First-principles data

Formula  Symmetry  System  Functional  Remark  Result  expt.
kesterite CZTSe  I-4, tetragonal  -2.25% biaxial strain parallel to (001)  r2SCAN  -  perpendicular strain ε⊥ along the (001) normal 2.743 %  -
Au3TaSe3S  R3m  -  PBE  -  V/N 28 Å³ per atom  -
ordered Cd0.75Zn0.25Br2  -  2D form, with the lattice vectors of Cd3ZnCl8  AM05  -  CBM depth below vacuum 3.0 eV  -
rutile hafnium oxide  P4_2/mnm, tetragonal  under uniaxial strain of -2% in the [100] direction  PBEsol  -  wavenumber of the lowest-lying optical phonon at the Brillouin zone centre (negative if imaginary) 96.08 cm⁻¹; orientationally averaged electronic relative permittivity εr,∞ 4.732; n∞ (orientational average) 2.175  unstrained HfO2 (phase not stated): electronic permittivity = 4 (from refractive index squared), refractive index = 1.95 (infrared)
TaRuO4  P21/c  -  MACE-MPA-0 (machine-learned potential)  -  wavenumber of the lowest-lying optical phonon at the Brillouin zone centre (negative if imaginary) -84.28 cm⁻¹  -
anduoite (ruthenium diarsenide)  -  pressure: 8 GPa  PBEsol  -  unit-cell edge length a 5.370 Å; unit-cell parameter b 6.096 Å; lattice parameter c 2.910 Å; crystallographic density Dx 8.750 g/cc; average nearest-neighbor distance 2.401 Å; shortest Ru nearest-neighbour distance 2.401 Å  RuAs2 (Pnnm): a = 5.428, b = 6.183, c = 2.969 Å (diffraction, on the paper's own axes); RuAs2 (loellingite, Pnnm) at ambient pressure: density = 8.364 g/cm³ (298 K)
Cu3TaSe2S2  Cmm2, orthorhombic  -1% biaxial strain parallel to (001)  PBEsol  -  V/N 21 Å³ per atom  -
PbGe7  P3m1, trigonal  -  GFN1-xTB (tight binding)  -  calculated E_gap 0.0 eV  -
Cr3SiO8  Pmmm, orthorhombic  under uniaxial strain of +1.6% in the [001] direction  PBEsol  -  D(E) averaged from about 0.4 eV below to about 0.4 eV above EF 0.335 states/eV per atom; spin polarization P close to the Fermi level 98.16 %; largest on-site spin moment 2.120 μB  -
Y3ScO6  Cmc2_1, orthorhombic  -  TPSS  doubtful: it includes the strain energy of another functional's geometry  ΔE relative to P3m1 -32.18 meV per atom  -
ordered Cd0.5Zn0.5Te  P-4m2, tetragonal  -  PBEsol  -  crystallographic density Dx 5.803 g/cc; average nearest-neighbor distance 2.685 Å; unit-cell edge length a 4.428 Å; lattice parameter c 6.319 Å; mean Zn-site bond distance (CN = 4) 2.648 Å  -
La3Au3As4  I-43d, cubic  -  MACE-MPA-0 (machine-learned potential)  without LO-TO splitting  maximum zone-center phonon frequency (no LO-TO splitting) 174 cm⁻¹  -
dicesium trisulfide  Cmc2_1, orthorhombic  ε_biax = +2% in the (010) plane, all other strains zero  PBEsol  -  energy difference ΔE with respect to the unstrained lattice 1.295 meV per atom; direction-averaged in-plane stress σip (positive for tension) 0.499 GPa  -
Nb4VN5  P-6m2, hexagonal  +2% biaxial strain parallel to (0001)  PBEsol  -  D(E) averaged from about 0.2 eV below to about 0.2 eV above EF 0.162 states/eV per atom; energy difference ΔE with respect to the unstrained lattice 18.21 meV per atom; direction-averaged in-plane stress σip (positive for tension) 14.08 GPa  -
CaMnBi2  P4/nmm, tetragonal  +1.2% biaxial strain parallel to (100)  PBEsol  doubtful  energy difference ΔE with respect to the unstrained lattice 1.053 meV per atom  -
Mo4SSeTe6  Pm, monoclinic  -  r2SCAN+D3(BJ)  -  ΔHf -0.4 eV atom⁻¹  -